ZrPdGe2 (Pmc2_1, orthorhombic) was studied in PET-OMat-S (machine-learned potential), where its bulk modulus K equals 113 GPa.

Within GGA-PBEsol, α-elemental iron (ε_biax = +1.5% in the (111) plane) (remark: doubtful) is found to have an E_strained − E_unstrained of 6.488 meV per atom.

Within GGA-PBE, BaHgO2 (R-3m, rhombohedral) (uniaxial strain ∥ [1-100]: +2.4%) is found to have an E_strained − E_unstrained of 1.704 meV per atom and an applied uniaxial stress (σ > 0 for tension) of 1.014 GPa.

Within r²SCAN, NiAg (R-3m, rhombohedral) (remark: doubtful) is found to have a N(E) within ~0.2 eV of EF of 0.874 states/eV per atom and a spin polarization ratio near the Fermi energy of -63.32 %.

Within SevenNet-0 (machine-learned potential), ZrTiO4 (zirconium titanate) (Pnc2, orthorhombic) is found to have an E_f of -3.20 eV per atom. In experiments on ZrTiO4 (orthorhombic alpha-PbO2 type, disordered, Pbcn), the formation enthalpy is -2015 kJ/mol, or -3.481 eV/atom (powder, 298 K, oxide-melt solution calorimetry with tabulated oxide enthalpies).

B2 lithium auride was studied in GGA-PBE, where its N(E) within ~0.2 eV of EF equals 0.245 states/eV per atom.

MgCd2ZnSe4 (Amm2, orthorhombic) (uniaxial strain ∥ [100]: -1.2%) was studied in PBE+D3(BJ), where its calculated Eg (direct) equals 1.055 eV.

Within GGA-PBEsol, Sr2HfTiO6 (Amm2, orthorhombic) is found to have a lowest zone-centre optic mode frequency (negative when imaginary) of 72.87 cm^-1.

Within revPBE, GaAlCO (P3m1, trigonal) is found to have a mean atomic volume of 12.6 Å3/atom.

Zr2GaBi (Amm2) was studied in GGA-PBEsol, where its mean atomic volume equals 21.5 Å3/atom.

CdHgSe2 (P3m1) was studied in optB88-vdW, where its lowest zone-centre optic mode frequency (negative when imaginary) equals 25.79 cm^-1.

Ta3NbC4 (C2/m) (-0.5% uniaxial strain along [001]) was studied in r²SCAN, where its longest Nb–neighbour distance in the first coordination sphere equals 2.250 Å and its mean lateral strain ε_lat equals 0.124 %.

RuCoNi3Al5 (Amm2, orthorhombic) (uniaxial strain ∥ [010]: +1.5%) was studied in LDA, where its net magnetization equals 0.02 μB per atom.

HgZnSeTe (R3m) was studied in LDA, where its E_f equals -0.23 eV per atom.

Fe3Co (Cmmm, orthorhombic) (uniaxially strained by +1.6% along [100], zero transverse strain) was studied in GGA-PBEsol, where its mean nearest-neighbour (NN) spacing equals 2.426 Å, its shortest center-to-vertex distance in the Fe coordination polyhedron equals 2.424 Å and its longest Fe–neighbour distance in the first coordination sphere equals 2.448 Å.

Within LDA, SrCuOS (Pm, monoclinic) is found to have a calculated band gap of 0.00 eV.

B2NP (R3m) (+1% biaxial strain in the (0001) plane) was studied in GGA-PBE, where its lowest zone-centre optic mode frequency (negative when imaginary) equals 300.6 cm^-1.

Within GGA-PBEsol, MnCr2O4 (manganese(II) chromite) (F-43m, cubic) (remark: doubtful) is found to have a mh* (harmonic average over directions) of 2.726 m₀.

LiAgTaNbO6 (C2, monoclinic) was studied in optB88-vdW, where its mean atomic volume equals 13.2 Å3/atom.

Within PBE+U, CsScCoF6 (Imma) is found to have an E_f of -3.42 eV per atom.

Within PET-MAD-S 1.6 (machine-learned potential), GeGa2Sb2Te7 (P3m1, trigonal) (remark: doubtful: it includes the strain energy of another functional's geometry) is found to have an E_f of -0.16 eV per atom.

Ga3Al2As2Sb3 (Imm2, orthorhombic) was studied in GGA-PBEsol, where its unit cell dimension a equals 4.219 Å, its length of lattice vector b equals 21.05 Å, its length of lattice vector c equals 5.943 Å, its density equals 4.897 g/cm^3, its mean nearest-neighbour (NN) spacing equals 2.526 Å and its shortest center-to-vertex distance in the As coordination polyhedron equals 2.464 Å.

Within LDA, a two-dimensional crystal of GeSb2Se4 (biaxially strained in plane by -2%) (remark: doubtful) is found to have a CBM depth below vacuum of 5.49 eV.

Ti3VO8 (P-4m2, tetragonal) (uniaxial strain ∥ [001]: +1.6%) was studied in rSCAN, where its maximum local spin moment equals 1.052 μ_B.